Simulation summary

Q: What does r2SCAN give for TbCu(SO₄)(OH)₃ [Pnma] (remark: 4f levels left out)?
A: The formation energy relative to the convex hull is 2 meV per atom, the density is 4.46 g/cc and the total magnetic moment without the 4f contribution is 1 μB per formula unit.

Task: estimate the r2SCAN+SOC result for BaAl₂Te₄ [Cccm].
Answer: SOC-induced valence-band spin splitting 0.00 meV, linear-in-k valence-band spin-splitting parameter 0.00 eV Å, spin-orbit-induced spin splitting in the conduction band 0.00 meV and k-linear conduction-band spin-splitting coefficient 0.00 eV Å

Q: What does r2SCAN give for ErAu3 [Pmmn]?
A: The elastic shear modulus is 33.1 GPa, the elastic modulus (E) is 90.9 GPa, the Poisson's ratio σ is 0.37, the density is 16.3 g/cc, the bulk modulus is 119 GPa and the universal elastic anisotropy (AU) is 0.63.

Q: What does r2SCAN+rVV10 give for LiCe2Br8 [C2/m]?
A: The average Bader volume per Li atom is 3.8 Å³, the average Bader volume per Ce atom is 19.3 Å³ and the average Bader volume per Br atom is 34.8 Å³.

Q: What does r2SCAN give for CePdGeH [P4/nmm]?
A: The orbital-resolved DOS at EF for Ce 5d (eV⁻¹ per Ce atom) is 0.56, the orbital-resolved DOS at EF for Ce 4f (eV⁻¹ per Ce atom) is 0.84, the orbital-resolved DOS at EF for Pd 4d (eV⁻¹ per Pd atom) is 0.41, the orbital-resolved DOS at EF for Ge 4s (eV⁻¹ per Ge atom) is 0.025, the orbital-resolved DOS at EF for Ge 4p (eV⁻¹ per Ge atom) is 0.49 and the orbital-resolved DOS at EF for H 1s (eV⁻¹ per H atom) is 0.018.

Q: What does r2SCAN give for Tl₆PuO₁₂ [R3̄]?
A: The average Bader volume per Tl atom is 16.6 Å³, the average Bader volume per Pu atom is 13.2 Å³ and the average Bader volume per O atom is 13.3 Å³.

Q: What does r2SCAN give for orthorhombic CaBi₂Ta₂O₉?
A: The modulus of the bismuth nuclear quadrupole coupling e²Qq/h is 450 MHz, the Bi NQR frequency ν_NQR (highest line) is 73.6 MHz, the zz component of the Ta electric-field-gradient tensor in its principal axis system is -12.5 ×10²¹ V/m², the tantalum electric field gradient (EFG) asymmetry parameter is 0.73, the modulus of the tantalum nuclear quadrupole coupling e²Qq/h is 959 MHz and the Ta NQR frequency ν_NQR (highest line) is 194 MHz.

Task: estimate the r2SCAN result for La₂NCl [R3̄m].
Answer: daylight transmittance of a 10 nm film 69 %, spectral width of the indefinite-permittivity range 0.00 eV and avg. Im ε_inter for λ from 800 to 2500 nm 24

Q: What does r2SCAN give for Cs₂LiAlH₆ [P3̄m1]?
A: The nearest-neighbour Al–H distance is 1.76 Å, the nearest-neighbour Li–H distance is 1.97 Å and the nearest-neighbour Cs–H distance is 3.12 Å.

Task: estimate the r2SCAN+SOC result for CsRb₃K₂F₆ [C2/m].
Answer: SOC-induced valence-band spin splitting 0.00 meV, linear-in-k valence-band spin-splitting parameter 0.00 eV Å, spin-orbit-induced spin splitting in the conduction band 0.00 meV and k-linear conduction-band spin-splitting coefficient 0.00 eV Å

Q: What does r2SCAN give for Y₂O(CN₂)₂ [C2/c]?
A: The modulus of the oxygen nuclear quadrupole coupling e²Qq/h is 1.10 MHz and the O NQR frequency ν_NQR (highest line) is 0.329 MHz.

Q: What does r2SCAN+U+rVV10 give for CsKCoI₄ [P2₁/m]?
A: The asymptotic Curie temperature is -15 K.

Task: estimate the r2SCAN result for Ca₂Rh₃Sb [R3̄m].
Answer: volume-normalized absorption cross section of a small nanosphere in water (400–700 nm) 24 μm²/μm³ and volume-normalized absorption cross section of a small nanosphere in water (700–1350 nm) 4.6 μm²/μm³

Task: estimate the r2SCAN result for Ca2MgAu4Zn3 [P-4m2].
Answer: spectral width of the indefinite-permittivity range 0.00 eV and avg. Im ε_inter for λ from 800 to 2500 nm 53

Task: estimate the r2SCAN result for Zr3TiRu4 [Pmmm].
Answer: elastic constant C11 372 GPa, elastic constant C12 109 GPa, elastic constant C13 111 GPa, elastic constant C22 317 GPa, elastic constant C23 169 GPa and elastic constant C33 315 GPa

Q: What does HSE06 give for BaAg₂SiS₄ [I222]?
A: The computed direct band gap is 2.28 eV and the computed band gap with SOC is 1.96 eV.
In the lab, BaAg2SiS4 (tetragonal, I-42m) shows a band gap of 2.2 eV. In the lab, BaAg2SiS4 (I-42m) shows a smallest direct gap of 2.7 eV (powder, diffuse reflectance).

Task: estimate the r2SCAN result for Ca4In3Ge4 [C2/m].
Answer: free-carrier plasma frequency 2.76 eV, rms electron group velocity at EF 5.33 ×10⁵ m/s, ρ·λ 36.4 ×10⁻¹⁶ Ω m², ħω_p,min 2.37 eV, maximum plasma frequency 3.13 eV and resistivity scaling figure of merit ρλ for the best axis 27.9 ×10⁻¹⁶ Ω m²

Q: What does HSE06 give for LaRuPO [P4/nmm]?
A: The computed electronic band gap is 0.00 eV.
Measurements on it find a band gap of 0 eV (ZrCuSiAs type, a metal, no gap).

Task: estimate the r2SCAN result for CaPtAl₄ [Pmma].
Answer: N(EF) with SOC 0.22 per eV per atom and cohesive energy including spin-orbit coupling 4.24 eV/atom

Q: What does r2SCAN give for Mg₅AgIn₂Ga₂ [P4/mbm]?
A: The ρλ product along the least favorable axis is 20.5 ×10⁻¹⁶ Ω m².

Q: What does r2SCAN+U give for Ag₃CrF₇ [Cmmm]?
A: The m(Cr) is 2.36 μB.

Task: estimate the r2SCAN result for NaPbVO₅ [C2/c].
Answer: zz component of the Na electric-field-gradient tensor in its principal axis system 1.42 ×10²¹ V/m², sodium electric field gradient (EFG) asymmetry parameter 0.84, modulus of the sodium nuclear quadrupole coupling e²Qq/h 3.58 MHz, Na NQR frequency ν_NQR (highest line) 1.99 MHz, zz component of the Pb electric-field-gradient tensor in its principal axis system -38.3 ×10²¹ V/m² and lead electric field gradient (EFG) asymmetry parameter 0.05

Q: What does r2SCAN shifted to the HSE06 gap give for BaHfWN₄ [P2₁/m]?
A: The direct absorption edge (α = 1 μm⁻¹) is 3.06 eV, the computed absorption onset relative to the band gap is 0.03 eV, the direct absorption edge (α = 10 μm⁻¹) is 3.88 eV, the direct absorption coefficient at 589 nm is 0.00 per μm and the maximum theoretical PV efficiency for a 0.5-micrometer-thick absorber (direct absorption only) is 3.2 %.

Q: What does r2SCAN+rVV10 shifted to the HSE06 gap give for TeO₂ [C2/c]?
A: The direct absorption edge (α = 1 μm⁻¹) is 4.79 eV, the computed absorption onset relative to the band gap is 1.02 eV, the direct absorption edge (α = 10 μm⁻¹) is 4.81 eV, the direct absorption coefficient at 589 nm is 0.00 per μm and the maximum theoretical PV efficiency for a 0.5-micrometer-thick absorber (direct absorption only) is 0.0 %.

Q: What does r2SCAN+rVV10 give for C₁₂H₁₃N₅O₂S [P1̄]?
A: The me* is 11.00 mₑ.

Task: estimate the r2SCAN result for La₂NiAu [Pmc2₁].
Answer: CIE L* 80, a* coordinate in CIELAB color space 4, CIELAB b* (+ yellow, − blue) 3 and C*ab 5

Q: What does r2SCAN give for Ca2Mg2As3 [C2/m]?
A: The elastic constant C46 is -4.2 GPa.

Task: estimate the r2SCAN+rVV10 result for Rb2Bi2S3F2 [C2/m].
Answer: VB1–VB2 splitting 0.46 eV

Task: estimate the r2SCAN result for SrRh₆P₄ [P6̄m2].
Answer: imaginary dielectric function ε2 (interband only) at 0.5 eV 54, imaginary dielectric function ε2 (interband only) at 0.75 eV 29, imaginary dielectric function ε2 (interband only) at 1 eV 18, imaginary dielectric function ε2 (interband only) at 1.25 eV 17, imaginary dielectric function ε2 (interband only) at 1.5 eV 20 and imaginary dielectric function ε2 (interband only) at 2 eV 21

Task: estimate the r2SCAN result for Y₂In₂AlSn₃ [Pmmm].
Answer: orbital-resolved DOS at EF for Y 4d (eV⁻¹ per Y atom) 0.44, orbital-resolved DOS at EF for In 5s (eV⁻¹ per In atom) 0.10, orbital-resolved DOS at EF for In 5p (eV⁻¹ per In atom) 0.27, orbital-resolved DOS at EF for Al 3p (eV⁻¹ per Al atom) 0.32, orbital-resolved DOS at EF for Sn 5s (eV⁻¹ per Sn atom) 0.078 and orbital-resolved DOS at EF for Sn 5p (eV⁻¹ per Sn atom) 0.30

Q: What does r2SCAN give for La₇Pd₂S₂ [Imm2]?
A: The volume is 28.7 Å³/atom.

Q: What does r2SCAN give for Mg7Ag3 [C2/m]?
A: The average Bader volume per Mg atom is 8.3 Å³ and the average Bader volume per Ag atom is 45.9 Å³.